Bi3O4HF2 (P1, No. 1) by DFT-r2SCAN -> cell volume per atom 15.4 Å3/atom
EuGa2Te4 (I422) by DFT-PBE -> cell volume per atom 32.7 Å3/atom
CdLuTlTe3 (Cmcm, No. 63) by r2SCAN+rVV10 -> cell volume per atom 31.9 Å3/atom
simple hexagonal elemental tin by r2SCAN+rVV10 -> cell volume per atom 27.0 Å3/atom; vs observed: Sn (I41/amd): volume 27.06 Å³/atom (298 K, diffraction)
SiNH2Cl6 (P1) by r2SCAN+D4 -> cell volume per atom 23.5 Å3/atom
ZnCuPS4 (I-4, No. 82) by DFT-r2SCAN -> cell volume per atom 19.9 Å3/atom
Gd4KO2N3 (P63/mmc, No. 194) by DFT-r2SCAN -> cell volume per atom 15.9 Å3/atom
FeF3 (Pmmm) by r2SCAN+U -> cell volume per atom 14.8 Å3/atom; vs observed: FeF3 (R-3c): volume 12.98 Å³/atom (diffraction)
MgLu2S4 thiospinel by r2SCAN+rVV10 -> cell volume per atom 23.2 Å3/atom; vs observed: volume 23.44 Å³/atom (diffraction)
FeMn2Cl6 (Pbcn, No. 60) by r2SCAN+U+rVV10 -> cell volume per atom 21.4 Å3/atom
Cr6SiS (Pm-3, No. 200) by DFT-PBE -> cell volume per atom 11.3 Å3/atom
Be5Li (F-43m, No. 216) by DFT-r2SCAN -> cell volume per atom 8.9 Å3/atom